Calculated properties

| crystal | symmetry | case | method | remark | result | measured |
|---|---|---|---|---|---|---|
| La4Ag2O | I4/mmm | - | r2SCAN | - | volume per atom 27.6 Å³ per atom | - |
| CuNb2Sb3 | P-4m2 | - | LDA | - | average DOS within approximately ±0.2 eV of the Fermi level 0.550 states/eV per atom | - |
| BaMgO2 | P3121 | - | PBEsol | - | volume per atom 16.7 Å³ per atom | - |
| CsLiCdTe2 | I-4m2 | - | DSH | - | calculated lowest direct bandgap 2.816 eV | - |
| Sr4P2BrI | R-3m | - | HSE06 | - | heat of formation -1.67 eV atom⁻¹ | - |
| Cr2CoAl3 | P4/mmm | - | WC | not the ground state | total magnetic moment per atom 0.84 Bohr magnetons per atom | - |
| GaAl3P3As | Pmm2 | - | HSE06 | - | calculated VBM–CBM gap 2.11 eV | - |
| Pt6AlGe | I-42m | - | MACE-MPA-0 (machine-learned potential) | - | heat of formation -0.52 eV atom⁻¹ | - |
| Cd3S2Se | P63mc | - | BEEF-vdW | - | volume per atom 27.9 Å³ per atom | - |
| KTlH2Br4 | I422 | - | PET-MAD-S 1.6 (machine-learned potential) | - | volume per atom 28.0 Å³ per atom | - |
| kotulskite (PdTe) | - | uniaxial strain ε = +1.2% along [1-100] | r2SCAN | - | c lattice constant 5.724 Å; ρ_calc 8.921 g/cm3; average nearest-neighbor distance ⟨d_NN⟩ 2.802 Å; d_min(Pd–first shell) 2.802 Å; distance from palladium to the furthest atom in its first coordination sphere 2.862 Å; mean ε_trans -0.496 % | unstrained PdTe (P63/mmc): a = 4.152, c = 5.672 Å (powder XRD); unstrained PdTe (kotulskite, nickeline type, P63/mmc): density = 9.18 g/cm³ |
| CsMg4PAs2 | P4/mmm | biaxial ε_∥ = +1%, (100) plane | r2SCAN | without LO-TO splitting | highest Γ-point phonon frequency 321 1/cm | - |